Computed values

| Formula | Symmetry | Case | Functional | Result | observed |
|---|---|---|---|---|---|
| ordered Cd$_{0.5}$Zn$_{0.5}$Te | R3m | -1% biaxial strain in the (0001) plane | PET-OMat-S (machine-learned potential) | energy relative to the unstrained structure 1.524 meV/atom; avg. in-plane stress (+ = tension) -0.758 GPa | - |
| Al2AsN | P4/mmm | -4.5% uniaxial strain along [100], other dimensions held | DFT-LDA | mean density of states in a window of roughly ±0.2 eV centred on E$_F$ 0.132 states/eV per atom; energy relative to the unstrained structure 21.81 meV/atom; axial stress under uniaxial loading (tensile positive) -12.90 GPa | - |
| SrMg$_2$N$_2$ (strontium magnesium nitride) | P-3m1 | - | GGA-PBE | calculated band-gap energy 1.72 eV | - |
| ordered Hf$_{0.5}$Zr$_{0.5}$O$_2$ | Pc | - | GGA-PBEsol | average electron effective mass 1.41 mₑ | - |
| t-zirconium(IV) oxide | - | +1.2% biaxial strain in the (001) plane | optB88-vdW | cell volume per atom 11.7 Å^3/atom | unstrained ZrO2 (P42/nmc): volume = 11.16 Å³/atom (diffraction) |
| MnFe7B4 | Amm2 | at 2.5 GPa | MACE-MPA-0 (machine-learned potential) | cell volume per atom 8.8 Å^3/atom | - |
| Al2CoCu | P4/mmm | +2.4% uniaxial strain along [110] | DFT-LDA | mean density of states in a window of roughly ±0.2 eV centred on E$_F$ 0.528 states/eV per atom; average v$_F$ 4.271 10⁵ m/s; energy relative to the unstrained structure 4.435 meV/atom; axial stress under uniaxial loading (tensile positive) 4.891 GPa | - |
| ordered Ge$_{0.5}$Si$_{5.5}$C | R3m | -1.2% biaxial strain in the (0001) plane | GGA-PBEsol | relative change in the (0001) interplanar spacing 0.603 % | - |